| formula | symmetry | system | theory | remark | result | experiment |
|---|---|---|---|---|---|---|
| lithium azide (LiN3) | C2/m, No. 12 | - | r²SCAN+D4 | - | calculated electronic band gap 4.14 eV | - |
| trippkeite copper(II) metaarsenite | - | - | vdW-DF2 | - | V/N 16.9 Å³/atom | volume 14.65 Å³/atom (diffraction) |
| rock-salt KCl | Fm-3m | - | r²SCANh | - | formation energy per atom -2.25 eV atom⁻¹ | formation enthalpy -104.4 kcal/mol (NaCl type, 298 K) |
| KAl3(SO4)2(OH)6 | R-3m | - | r²SCAN0 | - | calculated direct band gap 9.63 eV | - |
| Nb3Br8 | R-3m | - | r²SCAN+D4 | the highest polar mode's | TO(Γ) frequency 300 cm^-1 | - |
| BiMn2O5 | Pbam, No. 55 | - | revTPSS | - | spin moment of manganese 3.04 Bohr magnetons | - |
| Co3S4 | Fd-3m | - | GGA-PBE | - | formation energy per atom -0.45 eV atom⁻¹ | formation enthalpy -347.5 kJ/mol (linnaeite, 298 K) |
| paratellurite (tellurium dioxide) | - | - | HSE | - | lattice parameter along the a axis 4.868 angstrom; length of lattice vector c 7.683 angstrom | a = 4.81, c = 7.613 Å (paratellurite, tetragonal) |
| CaTi2O4-type magnesium chromite | - | - | r²SCAN+rVV10 | - | effective isotropic shear modulus μ 109 GPa; aggregate Young's modulus 279 GPa; orientation-averaged Poisson's ratio 0.278; C11 401 GPa; C12 130 GPa; C13 81.8 GPa | - |
| cubic sodium chlorate | - | - | r²SCAN0 | - | effective isotropic shear modulus μ 16.6 GPa; aggregate Young's modulus 42.3 GPa; orientation-averaged Poisson's ratio 0.276; C11 60.5 GPa; C12 16.8 GPa; C13 16.8 GPa | shear modulus 13.8 GPa (cubic, 298 K, Hill average of single-crystal constants, ultrasonic pulse), Poisson's ratio 0.271 (cubic, 298 K, Hill average of single-crystal constants, ultrasonic pulse), C11 49.9 GPa (single crystal, 293 K, ultrasonic), C12 21.6 GPa (77 K, ultrasonic pulse superposition) |
| A15 Mo3Ga | - | - | r²SCAN0 | - | formation energy per atom -0.20 eV atom⁻¹ | formation enthalpy -66.4 kJ/mol (powder, high-temperature direct synthesis calorimetry) |
| nickel sulphate (NiSO4) | Cmcm, No. 63 | - | r²SCAN0 | - | calculated direct band gap 7.18 eV | - |
| lithium orthoborate (Li3BO3) | P21/c, No. 14 | - | HSE | of the electrons alone, at long wavelengths | index of refraction (n) 1.57; birefringence 0.0695 | - |
| chalcopyrite ZnSiP2 | I-42d | - | GGA-PBEsol | - | V/N 18.7 Å³/atom | - |
| β-gallia | C2/m, No. 12 | with r2SCAN cell and atomic positions | B3LYP | - | calculated direct band gap 4.51 eV | smallest direct gap 4.9 eV (β, ARPES) |
| La3CuGeSe7 | P63, No. 173 | - | GGA-PBEsol | - | lattice parameter along the a axis 10.631 angstrom; length of lattice vector c 6.080 angstrom | a = 10.62 Å (hexagonal) |
| B2 ZrRu | Pm-3m, No. 221 | - | PBE0 | - | lattice parameter along the a axis 3.250 angstrom | a = 3.253 Å (diffraction) |
| (NH4)6Sb4(SO4)3F12 | P3 | - | GGA-PBEsol | - | high-frequency relative permittivity 2.64 | - |
| manganese metasilicate (MnSiO3) | P21/c, No. 14 | - | optB86b-vdW | in its own antiferromagnetic order | total magnetic moment per atom 0.00 μB per atom | - |
| monoclinic NaSbS2 | C2/c | - | r²SCANh | - | formation energy per atom -0.81 eV atom⁻¹ | - |
| chalcopyrite cadmium tin arsenide | I-42d, No. 122 | - | revPBE | - | C33 61.9 GPa; C44 30.0 GPa; C66 29.1 GPa | - |
| barium chromate(V) (Ba3Cr2O8) | R-3m, No. 166 | - | r²SCAN | - | atomization energy per atom 5.48 eV atom⁻¹ | - |
| Fe2Ge3 | P-4c2, No. 116 | - | optB88-vdW | - | spin moment of iron 0.00 Bohr magnetons | - |
| KNb3O8 | Cmcm | - | PBE0 | - | lattice parameter along the a axis 3.785 angstrom; lattice constant b 21.478 angstrom; length of lattice vector c 8.963 angstrom | a = 3.799, b = 21.16, c = 8.903 Å (diffraction, on the paper's own axes) |